Formula & Symmetry & Case & Theory & Remark & net spin moment [μB/atom] & lab value \\
\hline
TaVS2Se2 & R3m & - & rMS-RPBEl & - & 0.17 & - \\
SrSb$_{2}$Co$_{2}$O$_{7}$ & C2, monoclinic & - & PBE+U & - & 0.00 & - \\
RuCo3Ge3Si & R3 & - & HSE06 & - & 0.38 & - \\
MnFeCo$_{2}$Ni$_{6}$ & P2$_{1}$/m, monoclinic & - & PBEsol & - & 1.28 & - \\
Fe$_{3}$Pt$_{12}$Cu & P4/mmm, tetragonal & - & r2SCAN+rVV10 & not the ground state & 0.85 & - \\
VWS3Se & P3m1 & - & LAK & - & 0.16 & - \\
Na$_{3}$CrH$_{6}$ & C2/m, monoclinic & -1.5% biaxial strain in the (001) plane & LDA & - & 0.30 & - \\
Rb$_{2}$AgCrI$_{6}$ & P-3m1, trigonal & spins alternating (0001) planes & HSE06 & - & 0.00 & - \\
Co7Ni2Cu & P3m1 & at 8 GPa & r2SCAN & - & 1.37 & - \\
MnFe$_{5}$CoGe & P2/m, monoclinic & +1% biaxial strain in the (100) plane & PBEsol & - & 1.74 & - \\
Sr$_{2}$FeNbO$_{6}$ & C2/m, monoclinic & -1.2% uniaxial strain along [010] & HSE06 & not the ground state & 0.50 & - \\
Fe2Pt3Co2 & C2/m & - & r2SCAN & - & 1.61 & - \\
CuCoPtPd & Pmmm, orthorhombic & - & r2SCAN & - & 0.69 & - \\
Ni$_{3}$Au & I4/mmm, tetragonal & - & HSE12s & doubtful: the run may have ended in a false, metastable or unconverged electronic or spin state & 0.76 & Ni0.75Au0.25 (alloy, Fm-3m): saturation moment per atom = 0.32 μB (quenched solid solution, from saturation magnetisation extrapolated to 0 K) \\
YCuF$_{6}$ & R-3, rhombohedral & - & r2SCAN & - & 0.25 & - \\
Fe$_{8}$Zn & I4/mmm, tetragonal & - & r2SCAN & - & 2.33 & - \\
BaEuIrZn$_{6}$ & P3m1, trigonal & on the lattice of BaCaIrZn6 & r2SCAN & - & 0.79 & - \\
CuFeO$_{2}$ & P6$_{3}$/mmc, hexagonal & spins up-up-down-down & r2SCAN & doubtful: it relaxed to a cell whose proportions differ from the given one's by over 8% & 0.00 & CuFeO2 (delafossite, rhombohedral, R-3m): saturation moment per atom = 1.25 μB (powder, in a saturating field, 8 K, pulsed-field magnetization) \\
BaLuCuFeO$_{5}$ & P4mm, tetragonal & - & PBEsol+SOC & not the ground state & 0.51 & - \\
MnRhAsO & Pmmn & spins up-down-up-down & GAM & - & 0.00 & - \\
CrVMoN$_{3}$ & P3m1, trigonal & - & SOGGA11 & doubtful & 0.23 & - \\
Sr$_{2}$IrInO$_{6}$ & C2/m, monoclinic & -0.75% biaxial strain in the (001) plane & PBEsol & - & 0.20 & - \\
CeReIn5 & P4/mmm & - & r2SCAN+SOC & - & 0.14 & - \\
Mg$_{6}$MnO$_{8}$ & Fm-3m, cubic & -0.5% uniaxial strain along [001] & r2SCAN & - & 0.20 & - \\
AgMnAuAsTe$_{4}$ & I-4, tetragonal & - & LDA & - & 0.50 & - \\
Mn$_{6}$Ge$_{2}$P & P-62m, hexagonal & spins ferromagnetic & r2SCAN & doubtful: it relaxed to a cell whose proportions differ from the given one's by over 8% & 1.98 & - \\
UFe2Ge2 & I4/mmm & uniaxial strain ε = +2% along [001] & optPBE-vdW & - & 0.20 & - \\
VSeTe & P-3m1 & - & TASK & - & 0.35 & - \\
Pu3Ge & P4mm & - & HSE06 & - & 0.00 & - \\
YFe$_{4}$Cu$_{3}$O$_{12}$ & Im-3, cubic & spins up-up-down-down & HSE03 & - & 0.00 & - \\
UIr$_{2}$Ge$_{2}$ & I4/mmm, tetragonal & +3% biaxial strain in the (001) plane, other dimensions held & HSE06 & not the ground state & 0.61 & - \\
monoclinic NiWO$_{4}$ & - & at 4 GPa & HSE06 & - & 0.33 & - \\